formula & symmetry & case & method & remark & calculated energy gap [eV] & experiment \\
\hline
CsF2 & I4/mmm & +5.4% shear strain between [110] and [001] & HISS & - & 0.00 & - \\
B$_2$CSe & I$\bar{4}$2d, no. 122 & at 5 GPa & DFT (LDA) & - & 0.61 & - \\
HfZnLa$_2$O$_6$ & R$\bar{3}$, no. 148 & - & DFT-r2SCAN & - & 4.44 & - \\
tantala (Ta$_2$O$_5$) & Cmmm, no. 65 & applied [100]–[010] shear of +1.8% & DFT-HSE06 & - & 3.66 & unstrained Ta2O5 (phase not stated): band gap = 3.9 eV \\
GeSi$_3$ & R3m, no. 160 & - & r2SCAN50 & - & 2.95 & - \\
AsTeBr & P63mc & on the lattice of AsSeBr & LDA (VWN) & - & 0.54 & - \\
Ga$_3$NP$_2$ & Imm2, no. 44 & +1.6% isotropic strain within the (001) plane & DFT-PBEsol & - & 0.32 & - \\
LiAgAl2Se3Te & P1 & - & DD-r2SCANH & - & 3.44 & - \\
VTi$_2$C$_2$Si & P$\bar{6}$m2, no. 187 & - & DFT-HSE06 & - & 0.00 & - \\
STO (SrTiO$_3$) & P2$_1$/m, no. 11 & - & DFT-PBEsol & - & 3.99 & SrTiO3 (perovskite, Pm-3m): band gap = 3.25 eV (indirect) \\
Fr2LuAgBr6 & Fm-3m & +0.75% uniaxial strain along [110] & B1WC & doubtful: the step to a band edge, which was taken from another method's bands, may not hold here & 4.00 & - \\
Al$_2$GaBP$_4$ & P3m1, no. 156 & +0.5% isotropic strain within the (0001) plane & DD-r2SCANH & - & 1.55 & - \\
3C-silicon carbide & F$\bar{4}$3m, no. 216 & (110) biaxial strain, ε$_∥$ = +1.5%, ε$_⊥$ = 0 & HSEsol & - & 2.08 & unstrained SiC (β, sphalerite, F-43m): band gap = 2.3 eV (298 K) \\
Hf2NbSb & P4/mmm & - & DFT-HSE06 & - & 0.00 & - \\
Y3Zn2 & Cmmm & - & DFT-r2SCAN & - & 0.00 & - \\
RhAgK$_2$F$_6$ & Fm$\bar{3}$m, no. 225 & - & OFR2 & - & 1.59 & - \\
Ag$_4$O$_3$ & I4$_1$/amd, no. 141 & - & HISS & - & 0.00 & - \\
Cd5S4Te & R3m & - & DFT-HSE06 & - & 0.65 & CdS0.8Te0.2 (alloy): optical gap = 2.0 eV (film, direct allowed transition, Tauc plot) \\
In$_2$ScYN$_4$ & P2/m, no. 10 & - & DFT-PBEsol & - & 1.75 & - \\
α-tin & Fd$\bar{3}$m, no. 227 & [001] axis strained by +1.6%, remaining dimensions unchanged & DFT-PBEsol & - & 0.00 & unstrained Sn (α, Fd-3m): band gap = 0.0 eV (300 K) \\
Ta2AlC & R3m & on the lattice of V2AlC & DFT-HSE06 & - & 0.00 & unstrained Ta2AlC (211 MAX phase, P63/mmc): band gap = 0 eV (a metal, no gap) \\
infinite-layer CuSrO$_2$ & - & [110] axis strained by +3.6%, remaining dimensions unchanged & AM05 & - & 0.00 & unstrained CuSrO2 (Cmcm): band gap = 1.42 eV (single crystal, 300 K, polarized absorption) \\
thortveitite (scandium disilicate) & - & - & r2SCAN+SOC & - & 4.95 & - \\
rock-salt YN & Fm-3m & +1.5% biaxial strain in the (001) plane, other dimensions held & MVS & - & 0.68 & unstrained YN (Fm-3m): band gap = 1.5 eV \\
Tl3NbO4 & Imm2 & at 4 GPa & RS-DDH & - & 3.11 & - \\
diamond (carbon) & - & uniaxial [111] strain of -1.2% & DFT (LDA) & - & 4.16 & unstrained C (diamond, Fd-3m): band gap = 5.48 eV (0 K) \\
Zn$_2$TeSe & Cm, no. 8 & (001) biaxial strain, ε$_∥$ = +2.4%, ε$_⊥$ = 0 & DD-RSH-CAM+SOC & - & 2.24 & unstrained ZnSe0.5Te0.5 (alloy, F-43m): band gap = 2.3 eV \\
ZnCdGe$_2$SbP$_3$ & P1, no. 1 & at 8 GPa & DFT-r2SCAN & - & 0.99 & - \\
PtTiS$_3$Se & P3m1, no. 156 & - & HSE06+D3(BJ) & - & 0.56 & - \\
calcium silicon nitride (CaSiN$_2$) & I$\bar{4}$2d, no. 122 & at 15 GPa & DFT-HSE06 & - & 5.57 & CaSiN2 (orthorhombic, Pbca) at ambient pressure: optical gap = 4.16 eV (approximate value, diffuse reflection spectrum) \\
CaTl$_2$GeS$_4$ & I$\bar{4}$2m, no. 121 & - & TPSSh & - & 1.61 & - \\
MgCd5Pt4Au2 & I4/mmm & - & rev-vdW-DF2 & - & 0.00 & - \\